First-principles data

Crystal & Symmetry & Case & expt. & Method & Volume [Å³/atom] \\
\hline
beta-gallia & - & - & volume 10.44 Å³/atom (273 K, diffraction) & MACE-MPA-0 (machine-learned potential) & 10.9 \\
ordered GaSe0.5S0.5 & R3m & at 4.5 GPa & - & PBE+D3(BJ) & 20.9 \\
AlSb & F-43m & - & volume 28.86 Å³/atom (diffraction) & LDA & 28.8 \\
O5 Ti1 W1 & I4mm & - & - & GGA-PBEsol & 17.3 \\
Ge2 Ni3 Zn3 & Pm & +1% biaxial strain in the (001) plane & - & GGA-PBEsol & 12.6 \\
Fe13 Ni3 & P4/mmm & - & - & GGA-PBE & 11.6 \\
C2 Li2 Pt1 & P-3m1 & - & - & SevenNet-0 (machine-learned potential) & 14.3 \\
antiperovskite Ca3SnO & Pm-3m & +0.75% uniaxial strain along [001] & unstrained Ca3SnO (Pm-3m): volume 22.59 Å³/atom (diffraction) & r2SCAN+rVV10 & 22.4 \\
N2 Ru1 Zr1 & R-3m & +1% biaxial strain in the (0001) plane & - & GGA-PBE & 10.8 \\
Ba1 Ca1 Cu4 O4 & I-4m2 & - & - & GGA-PBEsol & 14.8 \\
WS2 (tungsten(IV) sulfide) & P63/mmc & - & volume 17.68 Å³/atom (diffraction) & PBE+D3(BJ) & 17.4 \\
Al2 C3 Hf8 N3 & P-3m1 & - & - & GGA-PBEsol & 13.8 \\
AlGaAs2 & Pm & - & - & GGA-PBEsol & 23.0 \\
InGaAlSb3 & P3m1 & -3.6% biaxial strain in the (0001) plane & - & AM05 & 29.4 \\
Hf3Ge2 & P4/mbm & - & - & GGA-PBEsol & 18.4 \\
ordered ZnSe0.5Te0.5 & Pm & - & - & r²SCAN & 25.5 \\